Simulation summary

Q: What does PBE give for InGaN2 (#26)?
A: The lattice parameter a is 3.376 Å, the cell length b is 5.904 Å, the cell length c is 5.506 Å, the ρ_calc is 6.432 g cm⁻³, the avg. NN distance rNN is 2.021 Å and the minimum distance from In to its nearest neighbors is 2.150 Å.

Q: What does rev-vdW-DF2 give for TaRuN2 (#187)?
A: The computed band-gap energy is 0.0 eV.

Task: estimate the AM05 result for Cu3In2AlO6 (#12) (external pressure of 12 GPa) (remark: doubtful).
Answer: hole conductivity effective mass (directional harmonic mean) 2.075 m₀

Q: What does WC give for PbGeSi10 (#8)?
A: The computed band-gap energy is 0.0 eV.

Q: What does PBE give for Ba2AlTaO6 (barium aluminum tantalate) (#123) (remark: doubtful)?
A: The average electron effective mass is 0.43 m₀.

Q: What does PBE give for B20 ruthenium monosilicide (-1.5% biaxial strain parallel to (001))?
A: The strain-induced change in total energy is 5.624 meV atom⁻¹ and the avg. in-plane stress (+ = tension) is -4.377 GPa.

Task: estimate the LDA result for GeSc2Se2Te2 (I-4m2) (+1.6% biaxial strain in the (001) plane, other dimensions held).
Answer: strain-induced change in total energy 6.739 meV atom⁻¹ and avg. in-plane stress (+ = tension) 2.584 GPa

Task: estimate the MS2 result for cubic zinc sulfide (-1% biaxial strain parallel to (111)).
Answer: strain-induced change in total energy 2.335 meV atom⁻¹ and avg. in-plane stress (+ = tension) -1.619 GPa

Q: What does PBEsol give for Co2Ag2In3Al3 (Pm)?
A: The heat of formation is -0.1 eV atom⁻¹.

Q: What does AM05 give for NaLi5Bi2 (#156)?
A: The hole conductivity effective mass (directional harmonic mean) is 0.178 m₀.

Q: What does PBE give for Hf3TiN4 (#166) (+3% (0001) biaxial strain, out-of-plane dimension fixed)?
A: The computed band-gap energy is 0.0 eV.

Task: estimate the optB86b-vdW result for Sc2Nb2AuAg (#1) (P1-type ordering) (remark: doubtful: it includes the strain energy of another functional's geometry).
Answer: heat of formation -0.1 eV atom⁻¹

Q: What does HSEsol give for a sheet of Y2Sb4Te9 (using the Bi2Sb4Te9 cell parameters)?
A: The computed smallest direct gap is 1.419 eV.

Q: What does PET-MAD-S 1.6 (machine-learned potential) give for ZrTi2Pb2Sn2 (#69)?
A: The heat of formation is 0.0 eV atom⁻¹.

Task: estimate the SevenNet-0 (machine-learned potential) result for Zn3As2 (zinc arsenide) (#137).
Answer: volume 21 Å3/atom
As measured, it has a volume of 20.33 Å³/atom (diffraction).

Q: What does PBEsol give for NaMgAs (#129) (-2.25% (001) biaxial strain, out-of-plane dimension fixed) (remark: without LO-TO splitting)?
A: The highest optical phonon frequency at Γ is 321 cm⁻¹.

Q: What does PBEsol give for InFe3O6 (R3)?
A: The lattice parameter a is 5.118 Å, the cell length c is 13.80 Å, the ρ_calc is 6.019 g cm⁻³ and the avg. NN distance rNN is 1.938 Å.

Task: estimate the PBEsol result for HfSiGeO6 (#3).
Answer: computed smallest direct gap 4.465 eV

Task: estimate the PBE result for Ni3In2Sb2 (#8) (+1.5% biaxial strain parallel to (010)).
Answer: electronic density of states near the Fermi level (within about 0.2 eV) 0.454 states/eV per atom, strain-induced change in total energy 3.295 meV atom⁻¹ and avg. in-plane stress (+ = tension) 1.891 GPa

Q: What does GFN1-xTB (tight binding) give for InGa3O6 (#8) (+2% (010) biaxial strain, out-of-plane dimension fixed)?
A: The strain-induced change in total energy is 7.410 meV atom⁻¹ and the avg. in-plane stress (+ = tension) is 4.775 GPa.

Task: estimate the CHGNet 0.3.0 (machine-learned potential) result for MgZnO2 (P3m1) (+3% biaxial strain in the (0001) plane).
Answer: strain-induced change in total energy 9.171 meV atom⁻¹ and avg. in-plane stress (+ = tension) 4.194 GPa

Task: estimate the r2SCAN result for SrCaO2 (#166).
Answer: hole conductivity effective mass (directional harmonic mean) 0.888 m₀

Task: estimate the PBEsol result for BaSrHf2O6 (P4/mmm) (-1.6% biaxial strain in the (110) plane).
Answer: relative change in the (110) interplanar spacing 0.737 %

Q: What does PBEsol give for MnZnSe2 (#156) (-0.8% biaxial strain parallel to (11-20))?
A: The volume is 23 Å3/atom.

Task: estimate the MACE-MPA-0 (machine-learned potential) result for KLiTa2O6 (#155).
Answer: volume 12 Å3/atom

Q: What does PBE+D3 give for Ga5AlN6 (Cm) (-1.2% biaxial strain in the (001) plane)?
A: The computed smallest direct gap is 2.088 eV.

Q: What does r2SCAN give for Cs4Si3S3 (#42)?
A: The volume is 36 Å3/atom.

Task: estimate the HSE06@PBE result for MgZnSn2O6 (R3) (+1.2% biaxial strain in the (0001) plane).
Answer: computed band-gap energy 3.6 eV

Task: estimate the rev-vdW-DF2 result for PbSiBiSb (#160).
Answer: volume 31 Å3/atom

Q: What does PBE give for TaRhCo2 (#123) (+0.75% biaxial strain parallel to (100))?
A: The electronic density of states near the Fermi level (within about 0.2 eV) is 0.815 states/eV per atom, the Fermi-surface average of vF is 3.097 10⁵ m/s, the strain-induced change in total energy is 1.776 meV atom⁻¹ and the avg. in-plane stress (+ = tension) is 2.644 GPa.

Q: What does PBE give for alpha-nickel(II) sulfide?
A: The volume is 13 Å3/atom.
When it is measured, the volume is 13.71 Å³/atom (300 K, diffraction).

Task: estimate the LDA result for CoZrSi2 (#31).
Answer: volume 14 Å3/atom